ordered Ga0.6Al0.4P (C2), (100)-oriented surface, 17.2 Å film by PBEsol => VBM depth below vacuum 5.02 eV
SrReO3 (C2/m), (100)-oriented surface, 12.3 Å film by HSEsol+SOC => VBM depth below vacuum 3.90 eV
CaPS3, neutral Ca vacancy in a sheet, 40-atom cell by HISS (remark: doubtful) => VBM depth below vacuum 7.54 eV
SrCaTi2O6 (I-42m), (100) surface, 5.4 Å film by PBEsol => VBM depth below vacuum 5.68 eV
Sc2CF2 (R-3m), sheet, 1 layer by HSE06+D3 => VBM depth below vacuum 5.39 eV
ZrF4 (P2_1/c), (001)-oriented surface, 15.3 Å film by PBEsol => VBM depth below vacuum 9.94 eV
scheelite GdVO4, (001)-oriented surface, 11.3 Å film by HSE12s => VBM depth below vacuum 8.53 eV
LiBeN (P2_1/c), (001)-oriented surface, 7.1 Å film by r2SCAN => VBM depth below vacuum 4.95 eV
dreyerite (BiVO4), (100)-oriented surface, 7.3 Å film by rev-vdW-DF2 => VBM depth below vacuum 7.61 eV
Ba2CaAg2S4 (C2/m), (010)-oriented surface, 6.1 Å film by vdW-DF-C09 => VBM depth below vacuum 2.90 eV
ZrS2 (R-3m), isolated sheet, 2 layers by HISS => VBM depth below vacuum 7.52 eV; vs lab value: ZrS2 (P-3m1): ionisation energy 6.9 eV (single crystal, (001) face, photoemission threshold)
Cu2SnS3 (Imm2), (010)-oriented surface, 11.4 Å film by r2SCAN+SOC => VBM depth below vacuum 4.84 eV; vs lab value: Cu2SnS3 (Cc): ionisation energy 5.18 eV (powder, photoemission yield spectroscopy)